{"compound": "AlB2-type TaB₂", "system": "substitutional P impurity at the B site (PB), 6.25% P-doped, under +0.75% (0001) epitaxial strain", "method": "PBE", "a-axis lattice constant [Å]": 3.121, "lattice parameter c [Å]": 3.392, "mean dopant-site bond length (CN = 3) [Å]": 1.914, "relative change in volume per atom [%]": 2.649}
{"compound": "InCuSe₂", "space_group": "No. 160", "measured": "InCuSe2 (I-42d): highest zone-centre phonon = 212 cm⁻¹ (unpolarised far-infrared reflectivity)", "method": "PET-OMat-S (machine-learned potential)", "remark": "without LO-TO splitting", "top zone-centre optical mode [cm^-1]": 218}
{"compound": "ordered TlBr₀.₅Cl₀.₅", "space_group": "No. 123", "method": "PBEsol", "formation energy referenced to the Fm3̄m phases of TlBr and TlCl [meV/atom]": 7.859}
{"compound": "NiPt₃Si₄", "space_group": "No. 11", "system": "(010) surface, 8.8 Å thick film", "method": "MACE-MPA-0 (machine-learned potential)", "surface energy per unit area [J/m^2]": 1.53}
{"compound": "WNbS₃Se", "space_group": "No. 8", "method": "r²SCAN+D3(BJ)", "remark": "doubtful", "electronic DOS in a window of about ±0.4 eV centered on the Fermi energy [states/eV per atom]": 0.402}
{"compound": "BiSb₅Te₉", "space_group": "No. 8", "method": "r²SCAN+D4", "theoretical band gap [eV]": 0.35}
{"compound": "ZrNi2", "space_group": "Fd-3m", "system": "Ti substituting for Zr, 25% Ti", "method": "LDA (VWN)", "electronic DOS in a window of about ±0.4 eV centered on the Fermi energy [states/eV per atom]": 1.096}
{"compound": "Ga₅P₂As₂Sb", "space_group": "No. 8", "method": "PBEsol", "softest optical mode frequency at q = 0 (negative if unstable) [cm^-1]": 53.96}
{"compound": "3R-WS2", "space_group": "R3m", "system": "sheet, 4 layers", "method": "PBEsol+D3(BJ)-ATM+SOC", "remark": "doubtful", "electron affinity (EA) [eV]": 4.06}
{"compound": "TiZrHfSe₆", "system": "free-standing 2D crystal", "method": "PBE", "VBM depth below vacuum [eV]": 5.40}
{"compound": "ordered Si₀.₅Ge₀.₅", "space_group": "No. 51", "system": "(100) surface, 9.9-Å-thick slab passivated with hydrogen", "measured": "Si0.5Ge0.5 (alloy, amorphous): optical gap = 1.45 eV (film, hydrogenated a-Si,Ge:H, about 50 at.% Ge, glow discharge, Tauc plot)", "method": "PBE", "theoretical band gap [eV]": 1.12}
{"compound": "NbW3TeS3Se4", "system": "sheet", "method": "PBEsol", "E_form [eV per atom]": -0.69}
{"compound": "PbSn₃S₂Se₂", "system": "free-standing 2D crystal", "method": "PET-OMat-S (machine-learned potential)", "E_form [eV per atom]": -0.43}
{"compound": "SnCu₂Ag", "space_group": "No. 187", "method": "PET-OMAD-S (machine-learned potential)", "average volume per atom [A^3/atom]": 17.3}
{"compound": "LuPd3", "space_group": "Pm-3m", "system": "neutral Pd vacancy, 32-atom cell, Lu-rich", "method": "PBEsol", "energy of formation [eV]": 0.66}
{"compound": "Si₂CGe", "space_group": "No. 115", "system": "(100) surface, 15.6 Å thick film", "method": "optB88-vdW", "remark": "doubtful: it includes the strain energy of another functional's geometry", "surface energy per unit area [J/m^2]": 0.66}